{"compound": "Ta2O5", "space_group": "Cmmm", "system": "+2% biaxial strain in the (100) plane", "method": "DFT-PBEsol", "calculated lowest direct bandgap [eV]": 2.624, "experiment": "unstrained Ta2O5 (Amm2): band gap = 4.0 eV (powder, diffuse reflectance)"}
{"compound": "GeCr2SiTe6", "space_group": "R3", "system": "+0.75% shear strain between [1-100] and [11-20]", "method": "rVV10", "mean NN distance [Å]": 2.596, "smallest first-neighbour distance of germanium [Å]": 2.369, "first-shell Ge bond distance (max.) [Å]": 2.657}
{"compound": "PdTe2", "space_group": "Pa-3", "method": "DFT-r2SCAN", "remark": "doubtful: differences from other cells or methods may come from unequal k-meshes, smearings or other settings", "polycrystalline shear modulus in the Voigt-Reuss-Hill approximation [GPa]": 24.62, "Young's modulus (Voigt–Reuss–Hill average) [GPa]": 66.63, "single-crystal elastic constant C11 [GPa]": 106.0, "single-crystal elastic constant C12 [GPa]": 60.45, "single-crystal elastic constant C44 [GPa]": 25.92}
{"compound": "Ni3Zn3Ge2", "space_group": "Pm", "system": "+0.5% biaxial strain in the (001) plane", "method": "DFT-PBEsol", "atomic volume [Å³/atom]": 13}
{"compound": "PtPdSe2S2", "system": "sheet, +1.5% uniaxial strain along a shortest lattice vector, other dimensions held", "method": "HSE06@PBE", "remark": "doubtful", "ionisation energy [eV]": 6.4}
{"compound": "HfSTe", "space_group": "P-6m2", "system": "on the lattice of ReSTe", "method": "PBE+D3(BJ)", "mean NN distance [Å]": 2.682, "⟨d⟩ from the Hf site to its 6 NNs [Å]": 2.682}
{"compound": "CuAu-ordered GaAlAs2", "method": "DFT (LDA)", "remark": "doubtful", "static dielectric constant ε0": 13}
{"compound": "MoSiC2", "space_group": "P-4m2", "method": "DFT-PBE", "average DOS within approximately ±0.2 eV of the Fermi level [states/eV per atom]": 0.674, "Fermi velocity averaged over the Fermi surface [10⁵ m/s]": 3.857}